Simulation summary

luzonite-type GaIn₃As₄ (P4̄3m), -1.5% uniaxial deformation along [110] by DFT (LDA) => E(ε) − E(0) 1.300 meV/atom, stress along the uniaxial loading direction (positive for tension) -1.161 GPa
W-Cr compound W₂Cr (P3̄m1) by WC+SOC => DOS near EF (about ±0.2 eV) 0.874 states/eV per atom
SrZn5 (P6/mmm) by MACE-MPA-0 (machine-learned potential) => average volume per atom 19.0 Å³ per atom [measured: SrZn5 (Pnma): volume 19.59 Å³/atom (diffraction)]
Al₄PAs₃ (P4̄m2) by DFT-PBEsol => E_form -0.46 eV per atom
iron platinum germanide (FePtGe₂) (P2₁) by DFT-PBE => maximum atom-resolved spin moment 1.722 μ_B
zinc hafnium oxide (ZnHfO₃) (R3c) by DFT-PBE => E_form -2.65 eV per atom
CdSnI4, sheet, on the lattice of PbSnI4 by hybrid DFT (HSE06) => theoretical minimum direct band gap 2.985 eV
Al₆PAs₃Sb₂ (P3m1), -0.8% biaxial strain parallel to (101̄0) by HSE06@PBE => theoretical E_gap 0.97 eV
cubic TiSrO₃ (Pm3̄m), +1% uniaxial deformation along [111] by DFT (LDA) => average volume per atom 11.5 Å³ per atom [measured: unstrained TiSrO3 (Pm-3m): volume 11.91 Å³/atom (diffraction)]
zirconium tungsten nitride (Zr₂W₃N₅) (R3̄m) by SCAN => DOS near EF (about ±0.2 eV) 0.490 states/eV per atom
Ga₃P₂Sb (P2/m), same cell size and shape as Ga₃As₂Sb by DFT-PBEsol => DOS near EF (about ±0.4 eV) 0.504 states/eV per atom
CrB4 (Pnnm) by DFT (LDA) => average volume per atom 7.1 Å³ per atom [measured: CrB4 (Immm): volume 7.48 Å³/atom (293 K, diffraction)]
lithium carbide (LiC) (P6̄m2) by PET-OMat-S (machine-learned potential) => average volume per atom 8.3 Å³ per atom [measured: LiC (Immm): volume 11.99 Å³/atom (diffraction)]
Au-Cu-Sn compound Au₂CuSn₃ (C2/m), -1% uniaxial deformation along [010] by DFT-PBEsol => average volume per atom 21.1 Å³ per atom
cobalt hafnium zirconium silicide (Co₄HfZrSi₄) (C2/m), +1.5% biaxial strain parallel to (100) by DFT-PBE => longest center-to-vertex distance in the Zr coordination polyhedron 3.050 Å, ε⊥ (normal to the (100) plane) -1.173 %
h-WO₃ (P6/mmm) by DFT-PBE => average volume per atom 15.4 Å³ per atom [measured: volume 14.99 Å³/atom (diffraction)]